Calculated properties

[revPBE] Ag3Cl2Br (Immm) (remark: without LO-TO splitting): top zone-centre optical mode = 140 cm-1
[DFT (PBE)] Si2CSn (Pmm2, #25) (remark: without LO-TO splitting): top zone-centre optical mode = 717 cm-1
[MACE-MPA-0 (machine-learned potential)] hexagonal close-packed La (remark: without LO-TO splitting): top zone-centre optical mode = 61 cm-1
[DFT (PBEsol)] MnW2Si (Fm-3m) (remark: not the ground state; without LO-TO splitting): top zone-centre optical mode = 317 cm-1
[rVV10] MnBN2 (P-6m2, #187) (remark: without LO-TO splitting): top zone-centre optical mode = 1094 cm-1
[DFT (PBEsol)] CaCuP (P63/mmc, #194), uniaxially strained by -1.5% along [0001] (remark: without LO-TO splitting): top zone-centre optical mode = 311 cm-1
[PET-MAD-S 1.6 (machine-learned potential)] beta1-NiZn, ε_biax = +2% in the (001) plane (remark: without LO-TO splitting): top zone-centre optical mode = 263 cm-1
[DFT (PBEsol)] antifluorite Na2Se (Fm-3m, #225), (110) biaxial strain, ε_∥ = +2%, ε_⊥ = 0 (remark: without LO-TO splitting): top zone-centre optical mode = 176 cm-1
[PET-OMAD-S+D3(BJ) (machine-learned potential)] Ga2TeSe (R3m, #160) (remark: without LO-TO splitting): top zone-centre optical mode = 294 cm-1
[DFT (PBE)] VMnCoAl (F-43m, #216), with the lattice vectors of NbMnCoAl (remark: without LO-TO splitting): top zone-centre optical mode = 308 cm-1
[PET-OMat-S (machine-learned potential)] Ta2ZnGe (Pmmm, #47) (remark: without LO-TO splitting): top zone-centre optical mode = 226 cm-1
[DFT (PBEsol)] SnSi3 (R3m, #160), uniaxially strained by -3% along [0001] (remark: without LO-TO splitting): top zone-centre optical mode = 484 cm-1
[DFT (PBE)] willemite-II Si3N4 (remark: without LO-TO splitting): top zone-centre optical mode = 906 cm-1 [measured: Si3N4 (beta, P63/m): highest zone-centre phonon = 1045 cm⁻¹ (ceramic, 300 K, micro-Raman)]
[SevenNet-0 (machine-learned potential)] In2SeS, 2D sheet (remark: without LO-TO splitting): top zone-centre optical mode = 269 cm-1
[WC] Ru (remark: without LO-TO splitting): top zone-centre optical mode = 270 cm-1
[PET-MAD-S 1.6 (machine-learned potential)] RbTe2Se6 (R-3m, #166) (remark: without LO-TO splitting): top zone-centre optical mode = 184 cm-1